C15 Co2Nb (No. 227) by r²SCAN => volume 13.0 Å³ per atom [expt.: volume = 12.95 Å³/atom (diffraction)]
Cu2PuCl8 (P-1) by r²SCAN+rVV10 shifted to the HSE06 gap => calculated absorption threshold measured from the band-gap energy 0.14 eV, direct absorption edge (α = 10 μm⁻¹) 2.76 eV, direct absorption coefficient at 589 nm 0.00 per μm, ideal solar conversion efficiency of a 0.5 micron thick PV cell without phonon-assisted absorption 14.1 %
WIrO6 (No. 14) by r²SCAN => largest spin magnetic moment in an atom-centered sphere 0.62 μ_B, average spin splitting within 1 eV below the valence band maximum 0.014 eV, mean spin splitting ⟨ΔEs⟩ of the empty bands (lowest 1 eV) 0.011 eV
Sn2PdLa6 (No. 189) by r²SCAN => elastic constant C11 71.3 GPa, elastic constant C12 33.4 GPa, elastic constant C13 34.3 GPa, elastic constant C33 65.7 GPa, elastic constant C44 21.9 GPa
Ba2CdPaS5 (Cmc21) by r²SCAN+rVV10 => centre of gravity of the occupied Pa 5f states with respect to the top of the valence band -1.22 eV, number of electrons in occupied 3p states per S atom 5.0, centre of gravity of the occupied S 3p states with respect to the top of the valence band -3.23 eV
HfTl2Se3 (No. 11) by HSE => calculated smallest valence-to-conduction band separation at the same k-point 1.09 eV, calculated energy gap including spin-orbit interaction 0.82 eV, calculated smallest same-k valence-to-conduction gap with SOC 1.06 eV
V2Mg2SrO8 (No. 110) by r²SCAN => Vzz at the Sr nucleus 2.12 ×10²¹ V/m², ηQ(Sr) 0.70, absolute value of eQV_zz/h at the strontium nucleus 15.6 MHz, maximum strontium nuclear quadrupole resonance (NQR) frequency 2.50 MHz, Vzz at the Mg nucleus 0.60 ×10²¹ V/m², ηQ(Mg) 0.93
Cu3PO4 (No. 121) by r²SCAN => optical dielectric constant (real part, 633 nm) 4.2, imaginary part of the relative permittivity at 633 nm 1.2
TcHgO4F (No. 12) by r²SCAN+rVV10 shifted to the HSE06 gap => refractive index extrapolated to infinite wavelength 1.98, high-frequency dielectric constant 3.92, index of refraction n for 589 nm light 2.05, optical anisotropy Δn in the long-wavelength limit 0.061, birefringence at a wavelength of 589 nm 0.070, Vd 19
CaTlRbCl4 (No. 107) by r²SCAN+rVV10 => Vzz at the Ca nucleus -0.014 ×10²¹ V/m², ηQ(Ca) 0.00, absolute value of eQV_zz/h at the calcium nucleus 0.014 MHz, maximum calcium nuclear quadrupole resonance (NQR) frequency 0.003 MHz
Ho(CH3ON)2(HCO2)3 (No. 5) by r²SCAN (remark: 4f levels left out) => calculated smallest valence-to-conduction band separation at the same k-point 5.20 eV
AgLa5S8 (No. 82) by r²SCAN+SOC => hole-band spin splitting 0.00 meV, spin splitting of the conduction band 0.00 meV
PaTlRb2F8 (No. 119) by r²SCAN => dNN(Pa–F) 2.22 Å, dNN(Rb–F) 2.83 Å, dNN(Tl–F) 2.83 Å
Pd6TaSc (No. 123) by r²SCAN => plasma frequency ωp 2.30 eV, RMS Fermi velocity 3.69 ×10⁵ m/s, ρ·λ 42.5 ×10⁻¹⁶ Ω m², minimum plasma frequency 2.08 eV, largest principal plasma frequency 2.40 eV, best-axis ρλ 36.4 ×10⁻¹⁶ Ω m²
Ga2Pt2PdY (No. 164) by r²SCAN => Vzz at the Ga nucleus 9.29 ×10²¹ V/m², ηQ(Ga) 0.00, absolute value of eQV_zz/h at the gallium nucleus 38.4 MHz, maximum gallium nuclear quadrupole resonance (NQR) frequency 19.2 MHz
Au2Ca5 (No. 15) by r²SCAN => average Bader volume of Ca 19.9 Å^3, average Bader volume of Au 61.2 Å^3